At the r2SCAN level, WCoP (space group No. 189) shows a net magnetization of 0.00 μ_B/atom.
At the HSE06 level, Pt₃BrCl₅ (space group No. 5) shows a calculated energy gap of 2.09 eV.
At the r2SCAN level, NaCu3Te2 (space group R-3m) shows a volume of 20.6 Å³ per atom.
At the r2SCAN level, NaAgF₂ (space group No. 227) shows a density of 5.20 g/cc, an E_hull (compound itself excluded from the hull) of 16 meV per atom and a crystal binding energy relative to isolated atoms of 3.47 eV/atom.
According to r2SCAN, V₅OsSi₂ (space group No. 115) has a density of 8.16 g/cc, an E_hull (compound itself excluded from the hull) of -65 meV per atom, a crystal binding energy relative to isolated atoms of 5.72 eV/atom and a total density of states (TDOS) at E_F of 0.46 per eV per atom.
At the PBE level, Ta₂BAs (space group No. 194) shows a volume of 14.9 Å³ per atom.
At the r2SCAN+U level, RbMnHfF₇ (space group No. 8) shows a calculated energy gap of 4.18 eV.
According to a study of an altermagnet's splitting in HSE06 (with r2SCAN+U+rVV10's k-mesh correction), Co₂O(SO₄) (space group No. 141) has a mean altermagnetic spin-splitting energy calculated with the HSE06 hybrid functional of 0.054 eV.
According to PBE, Sc₃BBi (space group No. 221) has a formation energy of -0.58 eV/atom.
At the r2SCAN level, NiMn₂O₄ (space group No. 43) shows a net magnetization of 0.00 μ_B/atom. In the lab, NiMn2O4 (phase not stated) shows a saturation moment per atom of 0.25 μB (4.2 K, cation distribution parameter y = 0.93).
At the r2SCAN level, Ba3TaAs5 (space group P63/m) shows a formation energy of -1.01 eV/atom.
At the r2SCAN level, BeVO₂(AsO₄) (space group No. 1) shows a density of 3.25 g/cc, an E_hull (compound itself excluded from the hull) of 3 meV per atom and a crystal binding energy relative to isolated atoms of 5.28 eV/atom.
At the r2SCAN+D4 level, C₂NS₂Br₃ (space group No. 11) shows a formation energy of 0.26 eV/atom.
At the r2SCAN level, HfTa4Si (space group P3m1) shows a formation energy of -0.05 eV/atom.
According to r2SCAN, Sr₄CaGaSi₂ (space group No. 140) has a formation energy of -0.47 eV/atom.
According to r2SCAN, PdHg (space group No. 141) has a net magnetization of 0.00 μ_B/atom.
According to r2SCAN+D3, I (space group No. 2) has a volume of 43.7 Å³ per atom. Experiment gives I (Cmce) a volume of 42.63 Å³/atom (diffraction).
According to r2SCAN, VMo₂N₃ (space group No. 194) has a B_0 of 323 GPa.
According to r2SCAN+rVV10, GdCr2 (space group C2) has a maximum atomic magnetic moment μ_max of 7.18 μ_B, a saturation magnetic polarisation J_s of 0.00 T, a magnitude of the spin polarization at the Fermi level of 0.0 % and a FM stabilisation energy against the most favourable competing order of -400 meV per magnetic atom.
According to an optimally tuned hybrid with spin-orbit coupling, double perovskite Ba₂InTaO₆ has a calculated energy gap of 6.49 eV.
At the r2SCAN level, CaO₂ (space group No. 15) shows a volume of 12.7 Å³ per atom.
At the r2SCAN level, K₂S₂O₇ (space group No. 8) shows a net magnetization of 0.00 μ_B/atom.
At the PBE level, BaNdV₂O₆ (space group No. 225) shows a formation energy of -2.72 eV/atom.
At the PBEsol level, Na₂SnS₃ (space group No. 12) shows a formation energy of -0.89 eV/atom.